DFT results

[r²SCAN] ordered Mg0.25Hg0.75S [C2/m]: calculated band gap = 0.83 eV
[HSE] Sc2Ni6B [Fm-3m], +2.4% uniaxial strain along [110]: calculated band gap = 0.00 eV
[HSE] LaMnSbO6 [P312], 9 GPa: calculated band gap = 4.29 eV
[HSE] K2AgAuSe2 [P-6m2], same cell size and shape as K2AgAuTe2: calculated band gap = 0.00 eV
[LDA] BaSnF6 [Fm-3m], +0.8% biaxial strain in the (111) plane: calculated band gap = 5.67 eV
[HSE] Nb3MoAs6 [Cm], at 9 GPa: calculated band gap = 0.00 eV
[WC] BiSbTe2Se2 [Cm], 1 GPa (remark: doubtful: the cells may differ in a second way, such as a distortion that only some of them made, so their differences needn't come from the stated change): calculated band gap = 0.00 eV
[GGA-PBEsol] cubic Ba2BiTaO6: calculated band gap = 2.46 eV; vs experimental value: Ba2BiTaO6 (R-3): band gap 3.2 eV (film, 40 nm, optical absorption)
[HSE] Sr2IrO4 (distrontium iridium tetroxide) [P4/mmm]: calculated band gap = 2.16 eV; vs experimental value: Sr2IrO4 (K2NiF4-type layered perovskite, I41/acd): band gap 0.41 eV (single crystal, 10 K, reflectance spectroscopy with Kramers-Kronig analysis)
[r²SCAN] Sr4MgZnSb4 [Cm], +1.5% biaxial strain in the (001) plane, other dimensions held: calculated band gap = 0.97 eV
[HSE] ordered PbS0.8Se0.2 [I4/m]: calculated band gap = 0.71 eV
[r2SCAN+D3(BJ)] SnF4 [C2/c], at 2 GPa: calculated band gap = 4.17 eV